Relaxed structures from a DFT study of N on O's site in Nb2O5 (C2/c)

They can include metastable forms and reference structures, such as a clean host or a free molecule. Learned potentials proposed many of the starting structures, and made any amorphous part.

A periodic cell (NNb20O49, charge -1), relaxed in r2SCAN with forces of up to 0.24 eV/Å left:
70
Lattice="6.3972 -7.3394 0.0298 -7.8231 -2.4465 5.3619 -4.9713 -7.3394 -5.4214" pbc="T T T"
Nb -0.641 -13.536 -4.063
Nb -3.534 -11.073 -4.076
N -5.326 -6.986 -4.078
Nb -3.615 -6.189 -4.055
O -1.755 -15.047 -3.383
O -1.749 -10.141 -3.409
O 2.153 -11.945 -2.863
O -4.272 -9.534 -2.885
O -7.1 -10.056 -2.553
O -0.682 -12.495 -2.52
O -0.704 -7.612 -2.522
O -3.241 -11.891 -2.023
O 3.167 -9.415 -1.989
O -3.219 -6.977 -2.03
O -6.047 -12.661 -1.387
Nb -1.42 -11.012 -1.377
Nb -7.82 -8.507 -1.387
Nb -4.238 -8.525 -1.381
Nb -1.428 -6.061 -1.359
Nb -4.277 -13.437 -1.349
Nb 2.135 -10.949 -1.34
O 0.355 -10.223 -1.344
O -6.033 -7.802 -1.336
Nb 2.143 -6.059 -1.337
O 0.359 -5.338 -1.347
O -2.443 -14.313 -0.694
O -8.842 -11.88 -0.746
O -2.448 -9.432 -0.71
O 3.938 -6.975 -0.674
O -2.452 -4.529 -0.698
O -4.995 -14.942 -0.208
O -4.97 -10.06 -0.202
O 1.421 -7.622 -0.186
O -4.974 -5.166 -0.215
O 1.415 -2.718 -0.173
O -7.836 -14.399 0.14
O -7.812 -9.51 0.139
O -1.421 -11.946 0.182
O -1.424 -7.065 0.166
O -1.427 -2.179 0.169
O -10.327 -10.155 0.623
O -3.949 -12.587 0.686
O -3.944 -7.696 0.673
O 2.407 -5.255 0.671
O -3.947 -2.807 0.674
O -6.762 -11.774 1.306
Nb -8.561 -11.04 1.305
Nb -4.982 -11.046 1.327
Nb -2.133 -8.621 1.325
O -6.754 -6.877 1.321
Nb -8.553 -6.165 1.326
Nb -4.972 -6.157 1.315
O -0.363 -4.442 1.336
Nb -2.142 -3.716 1.346
O -0.346 -9.325 1.353
Nb 1.448 -8.587 1.358
O -3.166 -10.14 1.996
O -9.517 -7.687 1.995
O -3.165 -5.253 1.987
O -5.691 -9.515 2.499
O 0.693 -7.068 2.527
O -5.677 -4.627 2.498
O -2.134 -7.607 2.85
O -8.53 -5.151 2.845
O -4.657 -6.982 3.355
O -4.656 -2.09 3.373
Nb -2.846 -10.959 4.044
O -1.064 -10.233 4.01
Nb -2.85 -6.079 4.029
Nb -5.677 -3.622 4.027

A periodic cell (NNb20O49, charge +1), relaxed in r2SCAN with forces of up to 0.14 eV/Å left:
70
Lattice="6.3972 -7.3394 0.0298 -7.8231 -2.4465 5.3619 -4.9713 -7.3394 -5.4214" pbc="T T T"
Nb -3.557 -11.022 -4.081
Nb -3.297 -6.168 -4.133
Nb -0.738 -13.44 -4.029
O -1.662 -15.088 -3.426
N 1.211 -13.384 -3.435
O -1.749 -10.127 -3.401
O -4.287 -9.452 -2.957
O 1.786 -12.229 -2.872
O -7.129 -10.086 -2.577
O -0.681 -7.588 -2.575
O -0.941 -12.497 -2.483
O -3.303 -11.797 -1.995
O 3.173 -9.557 -2.038
O -3.149 -7.008 -2.007
Nb -4.251 -13.384 -1.389
O -6.037 -12.688 -1.409
Nb -1.461 -10.93 -1.356
O 0.362 -10.256 -1.394
Nb -7.821 -8.519 -1.4
Nb -4.243 -8.501 -1.397
O -6.037 -7.81 -1.355
O 0.39 -5.364 -1.353
Nb 2.113 -11 -1.291
Nb -1.397 -6.111 -1.323
Nb 2.165 -6.084 -1.331
O -8.857 -11.87 -0.762
O -2.428 -14.314 -0.719
O -2.459 -9.398 -0.702
O -2.465 -4.579 -0.73
O 3.999 -6.979 -0.623
O -4.942 -14.98 -0.262
O -4.958 -10.065 -0.227
O 1.457 -7.633 -0.177
O -5.005 -5.231 -0.23
O 1.419 -2.758 -0.223
O -7.864 -14.363 0.139
O -7.837 -9.534 0.124
O -1.419 -11.905 0.2
O -1.374 -7.073 0.214
O -1.466 -2.179 0.176
O -3.941 -12.603 0.648
O -10.348 -10.233 0.598
O -4.002 -2.868 0.574
O -3.923 -7.719 0.673
O 2.446 -5.239 0.716
O -6.724 -11.827 1.299
Nb -8.486 -11.083 1.29
Nb -4.951 -11.047 1.3
O -6.762 -6.928 1.312
Nb -4.97 -6.205 1.316
Nb -8.491 -6.097 1.285
O -0.362 -4.447 1.327
Nb -2.143 -3.742 1.324
O -0.336 -9.337 1.35
Nb -2.131 -8.62 1.356
Nb 1.444 -8.59 1.369
O -3.154 -10.169 2.005
O -9.59 -7.613 1.988
O -3.185 -5.272 1.971
O -5.71 -4.638 2.448
O -5.656 -9.563 2.522
O 0.764 -7.045 2.491
O -8.481 -5.156 2.843
O -2.123 -7.63 2.879
O -4.66 -2.105 3.341
O -4.65 -7 3.35
Nb -2.854 -10.982 4.03
Nb -2.856 -6.075 4.014
Nb -5.678 -3.657 3.975
O -1.082 -10.251 4.144

A periodic cell (NNb20O49, charge +3), relaxed in r2SCAN with forces of up to 1.06 eV/Å left:
70
Lattice="6.3972 -7.3394 0.0298 -7.8231 -2.4465 5.3619 -4.9713 -7.3394 -5.4214" pbc="T T T"
O -5.447 -8.253 -4.675
N -5.467 -7.166 -4.177
Nb -0.977 -13.365 -3.971
Nb -3.631 -10.984 -4.045
Nb -3.4 -6.077 -4.049
O -1.769 -15.043 -3.369
O -1.733 -10.194 -3.371
O 2.036 -12.052 -2.869
O -4.225 -9.513 -2.859
O -7.098 -10.043 -2.624
O -0.723 -7.618 -2.508
O -0.695 -12.554 -2.383
O 3.169 -9.469 -2.054
O -3.239 -11.901 -2.032
O -3.212 -6.968 -1.97
Nb -4.238 -13.436 -1.393
O -6.055 -12.753 -1.373
Nb 2.134 -11.003 -1.361
Nb -7.822 -8.548 -1.385
O -6.032 -7.782 -1.445
Nb 2.122 -6.138 -1.384
Nb -1.409 -6.03 -1.381
O 0.367 -5.354 -1.409
Nb -1.431 -10.922 -1.346
O 0.369 -10.251 -1.318
Nb -4.254 -8.488 -1.321
O -2.483 -14.358 -0.682
O -8.876 -11.954 -0.719
O -2.424 -9.398 -0.683
O 3.928 -7.074 -0.677
O -2.398 -4.462 -0.709
O -5.005 -10.086 -0.255
O -5.011 -15.031 -0.239
O 1.401 -7.633 -0.192
O 1.402 -2.727 -0.186
O -4.892 -5.155 -0.136
O -7.832 -9.557 0.132
O -7.752 -14.544 0.226
O -1.45 -11.914 0.228
O -1.376 -6.947 0.243
O -10.382 -10.175 0.646
O -3.793 -2.744 0.609
O -3.976 -12.628 0.673
O -3.943 -7.729 0.684
O 2.367 -5.26 0.674
Nb -5.108 -11.116 1.237
O -0.438 -4.318 1.238
O -6.835 -11.865 1.256
Nb -8.608 -11.058 1.324
O -0.342 -9.351 1.325
Nb 1.434 -8.607 1.347
Nb -2.043 -8.448 1.269
O -6.794 -6.933 1.26
Nb -5.034 -6.225 1.349
Nb -8.527 -6.065 1.287
Nb -2.3 -3.866 1.398
O -3.146 -10.136 1.897
O -9.555 -7.695 1.975
O -3.17 -5.357 2.097
O -5.682 -9.584 2.445
O 0.694 -7.086 2.49
O -5.688 -4.672 2.48
O -2.145 -7.686 2.916
O -8.562 -5.241 2.929
O -4.656 -7.047 3.377
O -4.653 -2.133 3.352
Nb -2.927 -10.794 3.625
O -1.11 -10.323 3.939
Nb -5.672 -3.666 4.002
Nb -2.848 -6.16 4.132

A periodic cell (NNb20O49, charge +3, atomic moments summing to 1.5 μB), relaxed in r2SCAN with forces of up to 1.02 eV/Å left:
70
Lattice="6.3972 -7.3394 0.0298 -7.8231 -2.4465 5.3619 -4.9713 -7.3394 -5.4214" pbc="T T T"
N -5.449 -7.33 -4.213
Nb -0.946 -13.385 -4.023
Nb -3.627 -10.971 -4.035
Nb -3.441 -6.101 -4.048
O -1.762 -15.038 -3.372
O -1.736 -10.179 -3.369
O 2.027 -12.067 -2.864
O -4.224 -9.517 -2.843
O -7.109 -10.057 -2.599
O -0.719 -7.611 -2.506
O -0.71 -12.551 -2.446
O -3.234 -11.89 -2.023
O 3.175 -9.458 -2.049
O -3.224 -6.97 -1.983
Nb -4.235 -13.429 -1.392
O -6.05 -12.742 -1.38
Nb 2.146 -10.99 -1.365
Nb -7.82 -8.539 -1.382
O -6.038 -7.79 -1.379
Nb 2.118 -6.13 -1.396
Nb -1.413 -6.03 -1.388
O 0.359 -5.342 -1.403
Nb -1.435 -10.928 -1.348
O 0.371 -10.264 -1.326
Nb -4.257 -8.489 -1.31
O -2.475 -14.345 -0.685
O -8.873 -11.946 -0.716
O -2.42 -9.402 -0.68
O 3.926 -7.049 -0.701
O -2.398 -4.46 -0.715
O -4.985 -15.009 -0.22
O -4.99 -10.091 -0.241
O 1.413 -7.617 -0.19
O 1.383 -2.697 -0.169
O -4.896 -5.15 -0.138
O -7.846 -9.553 0.135
O -7.732 -14.526 0.216
O -1.441 -11.933 0.215
O -1.379 -6.947 0.23
O -10.383 -10.173 0.647
O -3.788 -2.739 0.607
O -3.969 -12.622 0.675
O -3.936 -7.726 0.688
O 2.395 -5.253 0.705
O -0.73 -1.09 0.758
O -0.429 -4.317 1.249
O -6.824 -11.858 1.267
Nb -8.596 -11.053 1.325
Nb -5.092 -11.114 1.255
O -0.335 -9.344 1.307
Nb 1.438 -8.599 1.347
Nb -2.041 -8.449 1.27
O -6.797 -6.93 1.279
Nb -5.034 -6.216 1.344
Nb -8.534 -6.078 1.287
Nb -2.29 -3.855 1.403
O -3.135 -10.133 1.923
O -9.583 -7.711 1.94
O -3.169 -5.349 2.086
O -5.692 -9.566 2.435
O 0.702 -7.08 2.492
O -5.682 -4.673 2.487
O -2.131 -7.67 2.909
O -8.562 -5.234 2.929
O -4.653 -2.125 3.344
O -4.653 -7.039 3.383
Nb -2.874 -10.786 3.653
O -1.075 -10.269 3.917
Nb -5.657 -3.655 4.002
Nb -2.843 -6.148 4.121

A periodic cell (NNb20O49, atomic moments summing to 0.7 μB), relaxed in r2SCAN with forces of up to 0.16 eV/Å left:
70
Lattice="6.3972 -7.3394 0.0298 -7.8231 -2.4465 5.3619 -4.9713 -7.3394 -5.4214" pbc="T T T"
Nb -3.551 -11.045 -4.075
N -5.327 -6.934 -4.066
Nb -3.492 -6.144 -4.085
Nb -0.764 -13.491 -4.037
O -1.779 -15.047 -3.385
O -1.737 -10.153 -3.402
O 2.15 -11.971 -2.871
O -4.258 -9.528 -2.888
O -7.107 -10.056 -2.553
O -0.708 -12.527 -2.497
O -0.699 -7.615 -2.52
O -3.218 -11.876 -2.031
O 3.17 -9.43 -2
O -3.217 -6.986 -2.027
Nb -4.251 -13.408 -1.387
O -6.038 -12.691 -1.367
Nb -1.428 -10.956 -1.35
O 0.36 -10.244 -1.363
Nb -7.828 -8.521 -1.383
Nb -4.255 -8.511 -1.375
O -6.039 -7.779 -1.414
Nb 2.141 -6.071 -1.353
Nb 2.148 -10.966 -1.35
Nb -1.422 -6.078 -1.343
O 0.359 -5.346 -1.348
O -2.454 -14.316 -0.7
O -8.851 -11.873 -0.74
O -2.447 -9.419 -0.701
O 3.939 -6.983 -0.671
O -2.45 -4.539 -0.699
O -4.965 -14.976 -0.24
O -4.97 -10.056 -0.212
O 1.416 -7.626 -0.189
O -4.973 -5.172 -0.216
O 1.414 -2.717 -0.181
O -7.804 -9.509 0.145
O -7.842 -14.402 0.151
O -1.418 -11.942 0.181
O -1.419 -7.064 0.189
O -1.435 -2.184 0.172
O -10.308 -10.153 0.632
O -3.943 -12.595 0.671
O -3.949 -7.7 0.669
O 2.421 -5.25 0.679
O -3.953 -2.815 0.669
O -6.748 -11.786 1.302
Nb -8.536 -11.058 1.315
Nb -4.97 -11.051 1.316
Nb -2.143 -8.609 1.348
Nb 1.425 -8.607 1.344
O -6.753 -6.884 1.306
Nb -4.97 -6.155 1.317
Nb -8.534 -6.148 1.314
Nb -2.148 -3.721 1.346
O -0.364 -9.34 1.361
O -0.362 -4.442 1.35
O -3.167 -10.145 1.997
O -9.535 -7.683 1.987
O -3.171 -5.255 1.996
O -5.692 -9.521 2.485
O 0.691 -7.064 2.511
O -5.695 -4.618 2.491
O -8.514 -5.144 2.838
O -2.139 -7.613 2.877
O -4.66 -6.983 3.361
O -4.658 -2.087 3.371
Nb -2.852 -10.968 4.044
Nb -2.854 -6.078 4.043
Nb -5.677 -3.623 4.019
O -1.071 -10.223 4.098

A periodic cell (NNb20O49, charge +2, atomic moments summing to 0.8 μB), relaxed in r2SCAN with forces of up to 0.15 eV/Å left:
70
Lattice="6.3972 -7.3394 0.0298 -7.8231 -2.4465 5.3619 -4.9713 -7.3394 -5.4214" pbc="T T T"
Nb -3.566 -10.971 -4.077
Nb -0.865 -13.427 -4.035
N 1.225 -13.29 -3.49
O -1.68 -15.091 -3.428
O -1.741 -10.153 -3.408
O -4.286 -9.437 -2.97
O 1.802 -12.242 -2.933
O -7.109 -10.084 -2.558
O -0.696 -7.608 -2.567
O -0.952 -12.542 -2.453
O -3.298 -11.792 -1.991
O 3.156 -9.55 -2.046
O -3.178 -7.002 -2.035
O -6.042 -12.705 -1.387
O 0.369 -10.271 -1.434
Nb -7.813 -8.526 -1.386
Nb -4.251 -8.499 -1.386
O -6.027 -7.78 -1.422
Nb 2.151 -6.098 -1.358
Nb -4.253 -13.343 -1.345
Nb -1.457 -10.931 -1.35
Nb -1.399 -6.114 -1.324
O 0.379 -5.372 -1.347
Nb 2.135 -10.904 -1.137
O -8.853 -11.889 -0.767
O -2.429 -14.321 -0.711
O -2.453 -9.402 -0.71
O -2.475 -4.58 -0.726
O 3.973 -6.996 -0.643
O -4.923 -14.997 -0.254
O -5.004 -5.248 -0.271
O -4.962 -10.068 -0.236
O 1.447 -7.636 -0.179
O 1.415 -2.764 -0.241
O -7.857 -14.409 0.136
O -7.821 -9.535 0.135
O -1.411 -11.899 0.208
O -1.385 -7.081 0.21
O -1.475 -2.193 0.177
O -3.933 -12.611 0.646
O -10.313 -10.255 0.593
O -4.016 -2.849 0.616
O -3.93 -7.726 0.663
O 2.428 -5.237 0.72
Nb -11.049 -8.623 1.22
O -6.714 -11.845 1.285
Nb -8.471 -11.105 1.296
Nb -4.955 -11.047 1.299
O -6.743 -6.926 1.307
Nb -4.955 -6.19 1.299
Nb -8.463 -6.094 1.287
Nb -2.105 -3.745 1.349
O -0.35 -9.361 1.351
Nb -2.141 -8.626 1.351
Nb 1.374 -8.513 1.416
O -0.345 -4.463 1.357
O -3.165 -10.172 2.011
O -9.552 -7.625 1.993
O -3.178 -5.271 1.967
O -5.698 -4.631 2.432
O -5.686 -9.561 2.489
O 0.737 -7.023 2.506
O -8.484 -5.153 2.845
O -2.119 -7.637 2.874
O -4.653 -7.008 3.346
O -4.65 -2.095 3.342
Nb -2.834 -10.978 4.032
Nb -2.865 -6.101 4.014
Nb -5.658 -3.66 3.965
O -1.067 -10.257 4.161

A periodic cell (NNb20O49, charge +5), relaxed in r2SCAN with forces of up to 1.09 eV/Å left:
70
Lattice="6.3972 -7.3394 0.0298 -7.8231 -2.4465 5.3619 -4.9713 -7.3394 -5.4214" pbc="T T T"
Nb -3.652 -10.845 -4.04
Nb -3.251 -6.081 -3.955
O -1.615 -15.206 -3.332
O -1.758 -10.149 -3.323
Nb -2.03 -13.38 -3.054
O 2.033 -12.052 -2.945
O -4.306 -9.44 -2.868
O -7.072 -10.211 -2.49
O -0.725 -7.63 -2.466
O -0.614 -12.463 -2.339
O -3.18 -11.977 -2.046
O 3.207 -9.497 -2.01
O -3.228 -6.951 -2.03
Nb 2.146 -11.057 -1.399
Nb -1.324 -10.792 -1.378
Nb -7.71 -8.716 -1.394
O 0.371 -5.336 -1.358
O -6.142 -12.689 -1.288
O 0.429 -10.13 -1.302
Nb -4.246 -8.473 -1.27
O -6.016 -7.795 -1.346
Nb -1.384 -6.13 -1.273
Nb 2.098 -6.053 -1.294
Nb -4.47 -13.5 -1.193
O -2.312 -14.281 -0.85
O -2.451 -9.395 -0.657
O 4.297 -6.766 -0.688
O -2.452 -4.552 -0.726
O -8.86 -11.924 -0.643
O -4.985 -15.092 -0.272
O -4.977 -5.194 -0.253
O -4.981 -10.051 -0.173
O 1.352 -2.704 -0.234
O 1.704 -7.576 -0.086
O -7.722 -14.695 0.032
N 5.119 -6.178 0.113
O -1.367 -11.849 0.234
O -7.857 -9.534 0.232
O -1.415 -2.109 0.212
O -1.361 -7.051 0.265
O -3.949 -12.635 0.6
O -10.407 -10.194 0.662
O -3.904 -7.68 0.715
O 2.436 -5.13 0.743
O -3.95 -2.877 0.661
Nb -8.386 -6.077 1.032
O -6.738 -6.98 1.248
Nb -2.08 -3.636 1.234
O -0.33 -9.299 1.349
Nb -5.009 -6.142 1.301
O -0.357 -4.458 1.322
O -6.742 -11.809 1.372
Nb -8.501 -11.063 1.352
Nb -4.986 -11.033 1.357
Nb 1.463 -8.717 1.378
Nb -2.136 -8.604 1.415
O -9.49 -7.711 1.858
O -3.134 -5.278 1.979
O -3.138 -10.198 2.053
O 0.961 -6.946 2.528
O -5.637 -4.639 2.503
O -5.635 -9.543 2.569
O -8.443 -5.371 2.826
O -2.071 -7.614 2.927
O -4.66 -6.978 3.369
O -4.643 -2.094 3.367
Nb -2.726 -11.277 3.838
Nb -2.988 -5.943 3.793
O -1.084 -10.256 3.948
Nb -5.716 -3.597 4.03

A periodic cell (NNb20O49, charge +4, atomic moments summing to 0.8 μB), relaxed in r2SCAN with forces of up to 0.49 eV/Å left:
70
Lattice="6.3972 -7.3394 0.0298 -7.8231 -2.4465 5.3619 -4.9713 -7.3394 -5.4214" pbc="T T T"
N -0.334 -13.466 -5.013
Nb -3.673 -10.857 -4.05
Nb -3.212 -6.044 -3.997
O -1.745 -10.159 -3.362
O -1.611 -15.275 -3.345
Nb -1.886 -13.401 -3.209
O 2.058 -12.061 -2.954
O -4.298 -9.447 -2.86
O -7.065 -10.195 -2.475
O -0.717 -7.64 -2.483
O -0.562 -12.471 -2.359
O -3.106 -11.993 -2.118
O -3.213 -6.949 -2.051
O 3.21 -9.507 -2.009
O -6.072 -12.706 -1.353
Nb 2.175 -11.066 -1.398
Nb -1.313 -10.809 -1.405
Nb -7.733 -8.651 -1.362
O -6.002 -7.795 -1.356
O 0.351 -5.324 -1.391
Nb -4.362 -13.476 -1.258
O 0.448 -10.153 -1.314
Nb -4.229 -8.458 -1.281
Nb -1.385 -6.139 -1.272
Nb 2.081 -6.06 -1.336
O -2.292 -14.271 -0.866
O -8.855 -11.922 -0.68
O -2.428 -9.397 -0.685
O 4.153 -6.803 -0.675
O -2.449 -4.575 -0.727
O -4.946 -15.061 -0.296
O -4.956 -10.059 -0.184
O -4.955 -5.203 -0.231
O 1.365 -2.698 -0.231
O 1.619 -7.602 -0.114
O -7.805 -14.678 0.045
O -1.361 -11.834 0.204
O -7.841 -9.53 0.231
O -1.423 -2.156 0.221
O -1.339 -7.066 0.261
O -3.915 -12.626 0.581
O -10.386 -10.182 0.669
O -3.894 -7.691 0.698
O 2.327 -5.131 0.684
O -3.935 -2.891 0.661
Nb -8.37 -5.998 1.149
O -6.735 -11.825 1.325
Nb -8.496 -11.072 1.335
Nb -4.969 -11.047 1.337
O -6.726 -6.945 1.275
Nb -4.973 -6.147 1.329
O -0.376 -4.462 1.322
Nb -2.131 -3.709 1.329
O -0.325 -9.331 1.386
Nb 1.465 -8.72 1.357
Nb -2.13 -8.631 1.401
O -9.454 -7.679 1.847
O -3.162 -10.173 2.04
O -3.146 -5.308 2.046
O -5.666 -9.568 2.54
O 1.037 -6.942 2.479
O -5.669 -4.628 2.491
O -8.459 -5.223 2.834
O -2.066 -7.625 2.902
O -4.656 -6.998 3.372
O -4.64 -2.1 3.383
Nb -2.919 -6.041 3.931
Nb -2.79 -11.122 3.977
Nb -5.7 -3.607 4.022
O -1.088 -10.241 4.058

A periodic cell (NNb20O49, charge +7), relaxed in r2SCAN with forces of up to 1.51 eV/Å left:
70
Lattice="6.3972 -7.3394 0.0298 -7.8231 -2.4465 5.3619 -4.9713 -7.3394 -5.4214" pbc="T T T"
Nb -3.635 -10.802 -4.019
Nb -3.232 -6.047 -3.906
O -1.633 -15.245 -3.353
O -1.744 -10.122 -3.31
Nb -2.054 -13.413 -3.171
O 2.023 -12.057 -2.907
O -4.317 -9.41 -2.859
O -0.595 -12.518 -2.401
O -7.103 -10.265 -2.417
O -0.709 -7.635 -2.334
O -3.135 -12.002 -2.088
O 3.206 -9.499 -2.02
O -3.214 -6.946 -1.956
Nb -1.243 -10.935 -1.468
Nb 2.169 -11.072 -1.357
Nb -7.765 -8.747 -1.374
O -6.072 -7.763 -1.408
O 0.314 -5.315 -1.357
O -6.129 -12.742 -1.333
O 0.445 -10.152 -1.28
Nb -4.348 -8.443 -1.268
Nb 2.017 -6.016 -1.303
Nb -4.427 -13.506 -1.162
Nb -1.427 -6.163 -1.15
O -2.325 -14.292 -0.827
O -2.412 -9.431 -0.657
O -2.44 -4.535 -0.677
O -8.863 -11.787 -0.596
O -4.983 -15.092 -0.246
O -4.971 -10.022 -0.159
O -4.955 -5.213 -0.217
O 1.367 -2.684 -0.225
O -7.694 -14.727 -0.095
O 1.691 -7.553 -0.091
O -1.357 -11.847 0.229
O -1.415 -2.094 0.233
O -7.854 -9.46 0.307
O -1.377 -7.021 0.436
O -3.946 -12.619 0.594
O -10.406 -10.179 0.709
O 2.447 -5.105 0.68
O -3.957 -2.878 0.691
O -3.889 -7.71 0.765
Nb -8.359 -6.102 1.002
Nb -2.191 -8.817 1.127
O -6.702 -6.975 1.26
O -0.332 -4.434 1.341
Nb -2.042 -3.602 1.258
O -6.781 -11.796 1.353
Nb -8.517 -10.971 1.435
Nb -5.033 -11.035 1.372
Nb 1.467 -8.714 1.368
Nb -4.987 -6.128 1.357
O -0.377 -9.247 1.474
O -9.476 -7.696 1.89
O -3.099 -10.276 2.016
O -3.067 -5.313 1.982
O 0.994 -6.927 2.519
O -5.621 -9.525 2.564
O -5.573 -4.623 2.553
O -8.394 -5.439 2.833
O -2.204 -7.97 3.313
O -4.603 -6.962 3.436
O -4.665 -2.055 3.391
Nb -2.718 -11.383 3.809
Nb -3.021 -5.721 3.843
O -1.125 -10.269 3.972
Nb -5.763 -3.547 4.064
N -2.756 -8.278 4.4
O -3.442 -9.303 4.579

A periodic cell (NNb20O49, charge +6, atomic moments summing to 0.8 μB), relaxed in r2SCAN with forces of up to 1.16 eV/Å left:
70
Lattice="6.3972 -7.3394 0.0298 -7.8231 -2.4465 5.3619 -4.9713 -7.3394 -5.4214" pbc="T T T"
Nb -3.647 -10.818 -4.026
Nb -3.223 -6.051 -3.899
O -1.615 -15.23 -3.338
O -1.755 -10.119 -3.31
Nb -2.025 -13.391 -3.154
O 2.026 -12.057 -2.909
O -4.307 -9.426 -2.851
O -0.594 -12.483 -2.388
O -7.106 -10.244 -2.422
O -0.715 -7.637 -2.355
O -3.135 -11.997 -2.079
O 3.185 -9.495 -2.006
O -3.209 -6.948 -1.973
O -6.097 -12.712 -1.378
Nb 2.157 -11.082 -1.352
Nb -1.276 -10.883 -1.433
Nb -7.757 -8.707 -1.358
O -6.047 -7.772 -1.382
O 0.44 -10.149 -1.279
Nb -4.309 -8.45 -1.26
Nb 2.095 -6.042 -1.32
O 0.36 -5.345 -1.325
Nb -4.422 -13.524 -1.171
Nb -1.384 -6.145 -1.16
O -2.322 -14.284 -0.819
O -2.44 -4.549 -0.686
O -8.874 -11.814 -0.603
O -2.421 -9.414 -0.626
O -4.993 -15.087 -0.236
O -7.724 -14.683 -0.168
O -4.982 -10.048 -0.178
O -4.958 -5.207 -0.206
O 1.366 -2.677 -0.218
O 1.718 -7.576 -0.089
O -1.358 -11.844 0.227
O -7.853 -9.472 0.299
O -1.42 -2.132 0.257
O -1.37 -7.023 0.418
O -3.949 -12.631 0.601
O -10.403 -10.172 0.704
O -3.906 -7.71 0.738
O 2.44 -5.103 0.698
O -3.946 -2.887 0.699
Nb -8.369 -6.063 1.067
Nb -2.173 -8.776 1.227
O -6.785 -11.815 1.332
Nb -5.029 -11.048 1.35
O -6.719 -6.966 1.277
O -0.342 -4.449 1.338
Nb -2.074 -3.661 1.303
Nb -8.519 -10.99 1.421
O -0.352 -9.27 1.437
Nb 1.485 -8.71 1.373
Nb -4.985 -6.148 1.364
O -9.466 -7.693 1.901
O -3.116 -10.267 1.981
O -3.081 -5.345 2.003
O -5.648 -9.542 2.536
O 1.001 -6.934 2.518
O -5.604 -4.616 2.537
O -8.438 -5.361 2.841
O -2.236 -7.916 3.192
O -4.642 -6.954 3.399
O -4.658 -2.06 3.398
Nb -2.783 -11.311 3.895
Nb -2.996 -5.787 3.9
O -1.134 -10.273 3.981
Nb -5.765 -3.554 4.046
N -2.61 -8.359 4.39
O -3.538 -9.287 4.478

A periodic cell (NNb20O49, charge -1), relaxed in r2SCAN with forces of up to 0.17 eV/Å left:
70
Lattice="6.3972 -7.3394 0.0298 -7.8231 -2.4465 5.3619 -4.9713 -7.3394 -5.4214" pbc="T T T"
Nb -0.714 -13.508 -4.051
Nb -3.549 -11.047 -4.061
O -5.322 -6.891 -4.073
Nb -3.54 -6.149 -4.072
O -1.738 -15.036 -3.392
O -1.74 -10.146 -3.402
O 2.145 -11.946 -2.919
O -4.251 -9.52 -2.882
O -7.113 -10.064 -2.559
O -0.702 -12.502 -2.528
O -0.696 -7.603 -2.532
O -3.227 -11.873 -2.024
O 3.195 -9.413 -1.999
O -3.224 -6.981 -2.028
Nb -4.252 -13.408 -1.371
O -6.035 -12.689 -1.371
Nb -1.422 -10.963 -1.357
O 0.336 -10.176 -1.387
Nb -7.829 -8.528 -1.389
Nb -4.25 -8.509 -1.352
O -6.044 -7.805 -1.394
Nb -1.424 -6.057 -1.356
Nb 2.076 -11.023 -1.333
Nb 2.153 -6.069 -1.339
O 0.366 -5.34 -1.345
O -2.447 -14.319 -0.711
O -8.843 -11.869 -0.732
O -2.437 -9.426 -0.714
O 3.954 -6.982 -0.658
O -2.407 -4.505 -0.716
O -4.963 -14.975 -0.232
O -4.96 -10.066 -0.192
O 1.424 -7.61 -0.174
N -4.962 -5.167 -0.246
O 1.424 -2.723 -0.173
O -7.82 -9.512 0.144
O -7.805 -14.396 0.168
O -1.427 -11.948 0.177
O -1.412 -7.05 0.173
O -1.395 -2.162 0.2
O -10.341 -10.152 0.645
O -3.949 -12.602 0.666
O -3.921 -7.725 0.657
O 2.451 -5.253 0.721
O -3.931 -2.781 0.667
O -6.751 -11.775 1.305
Nb -8.542 -11.054 1.314
Nb -4.959 -11.066 1.342
O -0.356 -9.333 1.328
Nb -2.153 -8.596 1.343
O -6.769 -6.905 1.295
Nb -8.517 -6.17 1.307
Nb -4.962 -6.131 1.285
Nb -2.154 -3.723 1.332
Nb 1.421 -8.606 1.351
O -0.361 -4.439 1.355
O -3.15 -10.141 1.983
O -9.557 -7.706 1.956
O -3.151 -5.258 2.006
O -5.676 -9.508 2.492
O 0.711 -7.06 2.518
O -5.688 -4.624 2.501
O -8.504 -5.173 2.838
O -2.124 -7.609 2.875
O -4.637 -6.993 3.434
O -4.664 -2.083 3.366
Nb -2.887 -11.005 4.037
O -1.079 -10.25 4.027
Nb -5.701 -3.62 4.016
Nb -2.861 -6.075 4.053
